Computed values

DFT (PBEsol) predicts that Al4Ni (C2/m) has a crystal density of 3.617 g/cm³, a mean nearest-neighbour (NN) spacing of 2.432 Å and a mean interatomic distance between nickel and its 8 nearest neighbouring atoms of 2.433 Å.
DFT (r2SCAN) predicts that SnGe3Si9C (Cm) has a crystal density of 3.612 g/cm³, a mean nearest-neighbour (NN) spacing of 2.260 Å, a cell length a of 16.61 Å, a length of lattice vector b of 3.816 Å, a c of 9.385 Å and a lattice angle β of the conventional cell of 111.6 deg.
hybrid DFT (HSE06) gives AgCdHgAlS4 (Ama2) a crystal density of 5.025 g/cm³, a mean nearest-neighbour (NN) spacing of 2.378 Å, a cell length a of 7.879 Å, a length of lattice vector b of 7.996 Å, a c of 12.09 Å and a mean interatomic distance between cadmium and its 4 nearest neighbouring atoms of 2.512 Å.
DFT (r2SCAN) gives YScNb2O8 (I-4) a crystal density of 5.312 g/cm³, a mean nearest-neighbour (NN) spacing of 1.942 Å, a cell length a of 5.106 Å, a c of 10.74 Å, a mean interatomic distance between yttrium and its 8 nearest neighbouring atoms of 2.329 Å and a mean interatomic distance between scandium and its 8 nearest neighbouring atoms of 2.258 Å.
DFT (PBEsol) predicts that ordered Cd0.25Hg0.25Zn0.5Te0.5Se0.5 (Pm) has a crystal density of 6.317 g/cm³, a mean nearest-neighbour (NN) spacing of 2.557 Å, a cell length a of 7.093 Å, a length of lattice vector b of 4.295 Å, a c of 7.395 Å and a lattice angle β of the conventional cell of 90.01 deg.
DFT (r2SCAN) predicts that Y8Co3IrPd2 (Pm) has a crystal density of 6.981 g/cm³, a mean nearest-neighbour (NN) spacing of 2.886 Å, a cell length a of 8.264 Å, a length of lattice vector b of 4.774 Å, a c of 8.270 Å and a lattice angle β of the conventional cell of 109.5 deg.
DFT (r2SCAN) predicts that Ca3Ag6Sn4Si2 (C2/m) has a crystal density of 6.329 g/cm³, a mean nearest-neighbour (NN) spacing of 2.741 Å, a cell length a of 11.27 Å, a length of lattice vector b of 6.368 Å, a c of 11.01 Å and a lattice angle β of the conventional cell of 120.5 deg.
DFT (r2SCAN) gives ordered SnCdSTe0.75Se0.25 (Fmm2) a crystal density of 6.039 g/cm³, a mean nearest-neighbour (NN) spacing of 2.789 Å, a cell length a of 8.361 Å, a length of lattice vector b of 11.74 Å, a c of 16.98 Å and a mean interatomic distance between selenium and its 6 nearest neighbouring atoms of 3.025 Å.
DFT (r2SCAN) predicts that Pt6TeSe5 (R32) has a crystal density of 11.99 g/cm³, a mean nearest-neighbour (NN) spacing of 2.573 Å, a cell length a of 6.982 Å, a c of 16.66 Å, a mean interatomic distance between tellurium and its 6 nearest neighbouring atoms of 2.714 Å and a mean interatomic distance between selenium and its 6 nearest neighbouring atoms of 2.716 Å.
DFT (r2SCAN) predicts that PdCd3 (P63/mmc) has a crystal density of 9.175 g/cm³, a mean nearest-neighbour (NN) spacing of 2.739 Å, a cell length a of 4.678 Å, a c of 8.475 Å and a mean interatomic distance between cadmium and its 3 nearest neighbouring atoms of 2.834 Å.
rev-vdW-DF2 gives Th3ZrN4I4 (I4mm) a crystal density of 7.446 g/cm³, a mean nearest-neighbour (NN) spacing of 2.631 Å, a cell length a of 5.704 Å, a c of 18.52 Å, a mean interatomic distance between thorium and its 4 nearest neighbouring atoms of 2.342 Å and a mean interatomic distance between zirconium and its 4 nearest neighbouring atoms of 2.158 Å.
DFT (PBEsol) predicts that MgGa8 (I4/mmm) has a crystal density of 6.028 g/cm³, a mean nearest-neighbour (NN) spacing of 2.883 Å, a cell length a of 8.945 Å, a c of 4.008 Å and a mean interatomic distance between gallium and its 12 nearest neighbouring atoms of 2.931 Å.
DFT (PBEsol) predicts that Fe2Co3PdPt (Cm) has a crystal density of 11.57 g/cm³, a mean nearest-neighbour (NN) spacing of 2.502 Å, a cell length a of 8.128 Å, a length of lattice vector b of 3.648 Å, a c of 5.777 Å and a lattice angle β of the conventional cell of 98.73 deg.
hybrid DFT (HSE06) predicts that CuAgZnSiS2Te2 (C2) has a crystal density of 5.090 g/cm³, a mean nearest-neighbour (NN) spacing of 2.359 Å, a cell length a of 7.908 Å, a length of lattice vector b of 11.66 Å, a c of 5.659 Å and a lattice angle β of the conventional cell of 133.1 deg.
DFT (r2SCAN) gives Mg3SbAs5 (Cc) a crystal density of 4.613 g/cm³, a mean nearest-neighbour (NN) spacing of 2.566 Å, a cell length a of 8.107 Å, a length of lattice vector b of 8.682 Å, a c of 11.65 Å and a lattice angle β of the conventional cell of 90.62 deg.
hybrid DFT (HSE06) predicts that Cs4Ga2H8ClF (I4/mmm) has a crystal density of 3.150 g/cm³, a mean nearest-neighbour (NN) spacing of 2.139 Å, a cell length a of 9.094 Å, a c of 9.353 Å, a mean interatomic distance between fluorine and its 2 nearest neighbouring atoms of 2.081 Å and a mean interatomic distance between chlorine and its 2 nearest neighbouring atoms of 2.595 Å.
DFT (r2SCAN) gives CaPdSnGe (Cmc21) a crystal density of 6.588 g/cm³, a mean nearest-neighbour (NN) spacing of 2.765 Å, a cell length a of 4.406 Å, a length of lattice vector b of 10.99 Å, a c of 7.032 Å and a mean interatomic distance between tin and its 12 nearest neighbouring atoms of 3.141 Å.
DFT (r2SCAN) predicts that Nb4CuNiAl6 (P2/m) has a crystal density of 6.079 g/cm³, a mean nearest-neighbour (NN) spacing of 2.591 Å, a mean interatomic distance between copper and its 6 nearest neighbouring atoms of 2.489 Å and a mean interatomic distance between nickel and its 6 nearest neighbouring atoms of 2.445 Å.
DFT (r2SCAN) gives KInTe2 (I4/mcm) a crystal density of 4.822 g/cm³, a mean nearest-neighbour (NN) spacing of 3.049 Å, a cell length a of 8.732 Å, a c of 7.391 Å and a mean interatomic distance between indium and its 4 nearest neighbouring atoms of 2.834 Å. When it is measured, a = 8.598, c = 7.312 Å (296 K, diffraction).
DFT (r2SCAN) predicts that Ti3VN2 (Imma) has a crystal density of 5.193 g/cm³, a mean nearest-neighbour (NN) spacing of 2.030 Å, a cell length a of 5.976 Å, a length of lattice vector b of 6.995 Å, a c of 6.810 Å and a mean interatomic distance between titanium and its 3 nearest neighbouring atoms of 2.062 Å.
DFT (r2SCAN) gives Ta3V3Nb (R-3) a crystal density of 11.66 g/cm³, a mean nearest-neighbour (NN) spacing of 2.706 Å, a cell length a of 11.91 Å, a c of 5.482 Å, a mean interatomic distance between tantalum and its 8 nearest neighbouring atoms of 2.753 Å and a mean interatomic distance between vanadium and its 8 nearest neighbouring atoms of 2.746 Å.
rVV10 predicts that Au3Te6Br2Cl (P1) has a crystal density of 7.005 g/cm³, a mean nearest-neighbour (NN) spacing of 2.797 Å, a cell length a of 6.351 Å, a length of lattice vector b of 7.154 Å, a c of 8.889 Å and a nearest-neighbor distance averaged over Cl atoms of 2.864 Å.
DFT (PBEsol) predicts that V2Cu3Au (Pm) has a crystal density of 10.42 g/cm³, a mean nearest-neighbour (NN) spacing of 2.555 Å, a cell length a of 4.463 Å, a length of lattice vector b of 4.260 Å, a c of 4.640 Å and a lattice angle β of the conventional cell of 117.8 deg.
hybrid DFT (HSE06) gives ordered TiMnCoSn0.25Ge0.75 (P-43m) a crystal density of 8.309 g/cm³, a mean nearest-neighbour (NN) spacing of 2.495 Å, a cell length a of 5.814 Å, a mean interatomic distance between germanium and its 8 nearest neighbouring atoms of 2.503 Å and a mean interatomic distance between tin and its 8 nearest neighbouring atoms of 2.563 Å.